Simulation summary

Ge<sub>8</sub>S<sub>3</sub>Se<sub>5</sub> in C2/m / mBJ (remark: doubtful: the gap is so narrow that the bands may be crossed or inverted) / theoretical minimum direct energy gap 0.127 eV
rubidium hexafluorostannate in P-3m1 / HSE06@PBE / theoretical minimum direct energy gap 7.492 eV
MgCd<sub>3</sub>Se<sub>2</sub>Te<sub>2</sub> in P3m1 / PBE0@PBE / theoretical minimum direct energy gap 1.823 eV
Sn<sub>2</sub>SrCaHf<sub>4</sub>O<sub>12</sub> in I4/mmm / DFT-PBEsol / theoretical minimum direct energy gap 3.170 eV
zircon-type calcium chromate / LAK / theoretical minimum direct energy gap 2.522 eV
HfSnSSe<sub>3</sub> in P3m1 / r2SCAN+rVV10 / theoretical minimum direct energy gap 1.601 eV
Zr<sub>3</sub>Si<sub>3</sub>N<sub>8</sub> in Imm2 / hybrid DFT (HSE06) / theoretical minimum direct energy gap 2.304 eV
SnPbSiO<sub>6</sub> in P2 / mBJ / theoretical minimum direct energy gap 3.471 eV
Bi<sub>2</sub>ScAlO<sub>6</sub> in P4/mmm / DFT-PBE / theoretical minimum direct energy gap 1.185 eV
MgZnTe<sub>2</sub> in P3m1, -2.4% equibiaxial strain in (0001) / GLLB-SC / theoretical minimum direct energy gap 2.506 eV
cubic calcium titanate, input structure: Cmmm, No. 65 / r2SCANh / theoretical minimum direct energy gap 3.654 eV; vs measured: CaTiO3 (orthorhombic perovskite, Pnma): smallest direct gap 3.5 eV (Gamma-Gamma, approximate)
Tl2As2SnS6 in P-3 / hybrid DFT (HSE06) / theoretical minimum direct energy gap 1.875 eV; vs measured: band gap 1.68 eV (powder, diffuse reflectance)
In<sub>2</sub>GaAlS<sub>6</sub> in P-6m2 / HSE06@PBE / theoretical minimum direct energy gap 1.032 eV
HfZr3O8 in P-4m2, +3% biaxial strain in the (001) plane, other dimensions held / DFT-PBEsol / theoretical minimum direct energy gap 3.652 eV
Ba<sub>4</sub>Al<sub>2</sub>TaNbO<sub>12</sub> in I4/mmm / HSE06@PBE / theoretical minimum direct energy gap 2.601 eV
Rb<sub>2</sub>PtH<sub>6</sub> in Fm-3m / HSE06@PBE / theoretical minimum direct energy gap 5.014 eV